Simulation summary

In the lab, Ba2ScSbO6 (Fm-3m) shows a band gap of 4.2 eV (powder, diffuse reflectance).
Task: estimate the mBJ result for double perovskite Ba₂ScSbO₆.
Answer: calculated energy gap 4.35 eV

Q: What does DFT-PBEsol give for Ba₂Sr₂CaO₅ (Cm, #8) (remark: doubtful: the cell and its end members may not have kept one structure)?
A: The mixing energy relative to Sr₄CaO₅ and Ba₄CaO₅ in the I4/m structure is 20.81 meV per atom.

Task: estimate the DFT-PBEsol result for V₂Ir₃In (P4/mmm, #123).
Answer: volume 14.5 A^3/atom

Task: estimate the DFT-r2SCAN result for CsLaSeTe (R3m, #160).
Answer: orientationally averaged effective hole mass (harmonic average) 0.625 m_e

Task: estimate the DFT-r2SCAN result for CdHe₂SnF₆ (Fm3̄m, #225).
Answer: static dielectric constant 5.0

Q: What does HSEsol give for Ba₂Pt₂Zn (R3̄m, #166)?
A: The volume is 33.4 A^3/atom.

Q: What does BEEF-vdW give for In₄GaPAs₄ (Imm2, #44) (uniaxial strain ε = -1.6% along [010]) (remark: without LO-TO splitting)?
A: The highest phonon wavenumber at q = 0 (without LO–TO splitting) is 301 cm⁻¹.

Task: estimate the DD-RSH-CAM result for ordered Mg₀.₇₅Zn₀.₂₅O (P4/nmm, #129) (-2.25% (001) biaxial strain, out-of-plane dimension fixed).
Answer: calculated energy gap 6.66 eV

Q: What does SevenNet-0 (machine-learned potential) give for NiPdAg₄ (Pmmm, #47)?
A: The heat of formation is 0.07 eV per atom.

Q: What does PET-OMat-S (machine-learned potential) give for SrBiAs (Cmcm, #63)?
A: The volume is 30.6 A^3/atom.

Q: What does DFT-PBEsol give for dilithium oxide (P4₂/mnm, #136) (+1% (001) biaxial strain) (remark: doubtful)?
A: The Tr(κ_L)/3 at 300 K is 19.40 W m⁻¹ K⁻¹ and the directionally averaged lattice thermal conductivity at 300 K without isotope scattering is 20.07 W m⁻¹ K⁻¹.

Task: estimate the PET-MAD-S 1.6 (machine-learned potential) result for WNbSiN (Pmm2, #25).
Answer: polycrystalline shear modulus in the Voigt-Reuss-Hill approximation 125.8 GPa, E_VRH 320.9 GPa, Poisson's ratio (Hill) 0.276, longitudinal sound speed in the polycrystalline material 6.383 km/s, transverse sound velocity v_t of the polycrystalline aggregate 3.551 km/s and elastic Debye temperature θ_D 497.3 K

Task: estimate the SevenNet-0 (machine-learned potential) result for RuRh₄Al₅ (P4/mmm, #123).
Answer: lowest q = 0 optical phonon frequency ν_opt (minus sign if imaginary) 60.07 cm⁻¹

Q: What does SG4 give for MgCdZn₃Te₅ (R3m, #160)?
A: The volume is 30.1 A^3/atom.

Q: What does r²SCAN0 give for magnesium indium selenide (Fd3̄m, #227)?
A: The calculated minimum direct band gap is 2.897 eV.

Task: estimate the rev-vdW-DF2 result for elemental selenium (P3₁21, #152) (strained +1.5% in shear between [112̄0] and [0001]).
Answer: lowest q = 0 optical phonon frequency ν_opt (minus sign if imaginary) 121.5 cm⁻¹

Task: estimate the DFT-r2SCAN result for CaLu₂SnO₆ (R3, #146) (remark: without LO-TO splitting).
Answer: highest phonon wavenumber at q = 0 (without LO–TO splitting) 618 cm⁻¹

Q: What does PET-OMat-S (machine-learned potential) give for VTaNb (I4mm, #107)?
A: The heat of formation is 0.04 eV per atom.

Task: estimate the DFT-PBEsol result for Zn₂Ga₂Sn (P3̄m1, #164) (remark: without LO-TO splitting).
Answer: highest phonon wavenumber at q = 0 (without LO–TO splitting) 167 cm⁻¹

Task: estimate the optB86b-vdW result for Li3Cr2MoO6 (C2/m) (remark: doubtful).
Answer: net spin moment 0.25 μB/atom

Q: What does DFT-PBEsol give for V₃Au₂ (I4/mmm, #139)?
A: The DOS within ~0.2 eV of E_F is 0.769 states/eV per atom, the polycrystalline shear modulus in the Voigt-Reuss-Hill approximation is 57.44 GPa, the E_VRH is 156.8 GPa, the C11 is 268.9 GPa, the C12 is 146.1 GPa and the C13 is 170.1 GPa.

Q: What does PBE0 give for Mg5ZnTe2SSe3 (P1) (remark: doubtful: it includes the strain energy of another functional's geometry)?
A: The mixing energy relative to Mg₅ZnS₃Se₃ and Mg₅ZnTe₃Se₃ in the R3 structure is 0.630 meV per atom.

Task: estimate the r²SCAN+D3(BJ) result for ZrSn₃S₇Se (P3m1, #156) (strained +2.25% in shear between [112̄0] and [11̄00]).
Answer: avg. NN distance r_NN 2.567 angstrom, shortest bond length from Zr to its first coordination sphere 2.555 angstrom and longest Zr–neighbour distance in the first coordination sphere 2.577 angstrom

Q: What does PET-MAD-S 1.6 (machine-learned potential) give for In₂Ge₂Ga₂Te₅Se (Amm2, #38)?
A: The heat of formation is -0.22 eV per atom.